DFT results

Hg2SiSe3S in P1 by DFT-r2SCAN -> ρ_calc 6.419 g/cm^3, average nearest-neighbor distance 2.343 Å, a-axis lattice constant 5.650 Å, unit-cell edge length b 5.666 Å, c-axis lattice parameter 6.884 Å, ⟨d_NN⟩ for S 2.128 Å
trigonal Mg2SeI2 in P-3m1 by r2SCAN+D3(BJ) -> ρ_calc 4.516 g/cm^3, average nearest-neighbor distance 2.816 Å, a-axis lattice constant 4.005 Å, c-axis lattice parameter 10.10 Å, average distance from the I site to its 3 nearest neighbors 2.876 Å
Zr2SnSe5Te in Cm by r2SCAN+D3(BJ) -> ρ_calc 5.564 g/cm^3, average nearest-neighbor distance 2.680 Å, a-axis lattice constant 14.47 Å, unit-cell edge length b 3.844 Å, c-axis lattice parameter 9.155 Å, β angle of the conventional unit cell 105.1 °
tetragonal ZrPd8 in I4/mmm by DFT-r2SCAN -> ρ_calc 11.28 g/cm^3, average nearest-neighbor distance 2.786 Å, a-axis lattice constant 8.371 Å, c-axis lattice parameter 3.959 Å, mean bond length at the Pd site for 12-fold coordination 2.794 Å
monoclinic MoMn5 in C2/m by DFT-PBEsol -> ρ_calc 8.954 g/cm^3, average nearest-neighbor distance 2.417 Å, a-axis lattice constant 8.681 Å, unit-cell edge length b 3.026 Å, c-axis lattice parameter 5.501 Å, β angle of the conventional unit cell 107.9 °
L12 Pd3Sn, (110) plane strained biaxially by +2% by DFT-r2SCAN -> ρ_calc 11.10 g/cm^3, average nearest-neighbor distance 2.781 Å, shortest Pd–X distance (X in the first shell) 2.781 Å, longest Pd–X distance (X = first-shell neighbor) 2.886 Å, strain perpendicular to the (110) plane -1.691 %
tetragonal SnGeO4 in I41md by DFT-r2SCAN -> ρ_calc 6.596 g/cm^3, average nearest-neighbor distance 1.906 Å, a-axis lattice constant 6.506 Å, c-axis lattice parameter 6.074 Å, mean bond length at the Ge site for 6-fold coordination 1.922 Å, mean bond length at the Sn site for 6-fold coordination 2.039 Å
rhombohedral CsBiS2 in R3m by DFT-r2SCAN -> ρ_calc 5.474 g/cm^3, average nearest-neighbor distance 3.016 Å, a-axis lattice constant 4.174 Å, c-axis lattice parameter 24.49 Å, average distance from the Cs site to its 6 nearest neighbors 3.494 Å
BaAgAuGa2 in Imm2 by DFT-r2SCAN -> ρ_calc 8.323 g/cm^3, average nearest-neighbor distance 2.795 Å, a-axis lattice constant 4.653 Å, unit-cell edge length b 4.676 Å, c-axis lattice parameter 10.67 Å, average distance from the Ag site to its 4 nearest neighbors 2.705 Å
Mn2FeGa in F-43m, -2% biaxial strain in the (001) plane by DFT-r2SCAN -> ρ_calc 7.873 g/cm^3, average nearest-neighbor distance 2.528 Å, shortest Mn–X distance (X in the first shell) 2.528 Å, longest Mn–X distance (X = first-shell neighbor) 2.528 Å, strain perpendicular to the (001) plane 3.612 %
ScAg4Al in F-43m by DFT-r2SCAN -> ρ_calc 7.524 g/cm^3, average nearest-neighbor distance 2.853 Å, a-axis lattice constant 7.631 Å, average distance from the Ag site to its 6 nearest neighbors 2.698 Å
orthorhombic HfRh2Zn in Pmmm by DFT-r2SCAN -> ρ_calc 12.27 g/cm^3, average nearest-neighbor distance 2.690 Å, a-axis lattice constant 3.188 Å, unit-cell edge length b 3.195 Å, c-axis lattice parameter 5.972 Å, average distance from the Hf site to its 12 nearest neighbors 2.856 Å
orthorhombic Ba2CaAu in Amm2 by DFT-r2SCAN -> ρ_calc 4.757 g/cm^3, average nearest-neighbor distance 3.242 Å, a-axis lattice constant 4.239 Å, unit-cell edge length b 5.155 Å, c-axis lattice parameter 16.35 Å, average distance from the Ca site to its 2 nearest neighbors 3.080 Å
AgNi2Cu3 in P6/mmm by DFT-r2SCAN -> ρ_calc 8.932 g/cm^3, average nearest-neighbor distance 2.438 Å, a-axis lattice constant 4.697 Å, c-axis lattice parameter 4.048 Å, average distance from the Ag site to its 6 nearest neighbors 2.712 Å
hexagonal BaAgBi in P63/mmc by DFT-r2SCAN -> ρ_calc 7.503 g/cm^3, average nearest-neighbor distance 3.154 Å, a-axis lattice constant 4.983 Å, c-axis lattice parameter 9.347 Å, average distance from the Ba site to its 14 nearest neighbors 3.845 Å; vs lab value: a = 4.942, c = 9.125 Å (293 K, diffraction)
cubic HfTiW4 in F-43m by DFT-r2SCAN -> ρ_calc 15.05 g/cm^3, average nearest-neighbor distance 2.809 Å, a-axis lattice constant 7.515 Å, mean bond length at the W site for 6-fold coordination 2.657 Å
orthorhombic Zr3Nb5Pd2 in Amm2 by DFT-PBEsol -> ρ_calc 8.759 g/cm^3, average nearest-neighbor distance 2.770 Å, a-axis lattice constant 3.466 Å, unit-cell edge length b 4.636 Å, c-axis lattice parameter 22.44 Å, mean bond length at the Nb site for 14-fold coordination 3.066 Å
orthorhombic Ti3PtB4 in Pmmm by DFT-r2SCAN -> ρ_calc 7.727 g/cm^3, average nearest-neighbor distance 2.046 Å, a-axis lattice constant 3.022 Å, unit-cell edge length b 3.313 Å, c-axis lattice parameter 8.198 Å, Ti-site bond distance averaged over the first neighbor shell 2.376 Å
ScPdAuSn in F-43m by DFT-r2SCAN -> ρ_calc 10.52 g/cm^3, average nearest-neighbor distance 2.882 Å, a-axis lattice constant 6.656 Å, average distance from the Au site to its 8 nearest neighbors 2.882 Å
orthorhombic SnSiO4 in Pmn21 by DFT-r2SCAN -> ρ_calc 5.917 g/cm^3, average nearest-neighbor distance 1.854 Å, a-axis lattice constant 2.952 Å, unit-cell edge length b 9.064 Å, c-axis lattice parameter 4.421 Å, average distance from the Si site to its 6 nearest neighbors 1.835 Å
rhombohedral InTe in R3m by r2SCAN+D3(BJ) -> ρ_calc 5.595 g/cm^3, average nearest-neighbor distance 2.814 Å, a-axis lattice constant 4.318 Å, c-axis lattice parameter 26.74 Å, average distance from the Te site to its 3 nearest neighbors 2.848 Å; vs lab value: InTe (tetragonal, I4/mcm): density = 6.29 g/cm³
rock-salt MgSe in Fm-3m by r2SCAN+D3(BJ) -> ρ_calc 4.274 g/cm^3, average nearest-neighbor distance 2.717 Å, a-axis lattice constant 5.435 Å, average distance from the Mg site to its 2 nearest neighbors 2.717 Å; vs lab value: density = 4.27 g/cm³ (halite type), a = 5.45 Å (rock-salt, 298 K)
MgAg2Zn3 in P6/mmm by DFT-r2SCAN -> ρ_calc 7.079 g/cm^3, average nearest-neighbor distance 2.673 Å, a-axis lattice constant 5.136 Å, c-axis lattice parameter 4.478 Å, average distance from the Ag site to its 6 nearest neighbors 2.686 Å
D019 Ti3Sn in P63/mmc by DFT-r2SCAN -> ρ_calc 6.108 g/cm^3, average nearest-neighbor distance 2.914 Å, a-axis lattice constant 5.889 Å, c-axis lattice parameter 4.750 Å, average distance from the Sn site to its 12 nearest neighbors 2.939 Å; vs lab value: density = 6 g/cm³, a = 5.921, c = 4.762 Å (D0_19)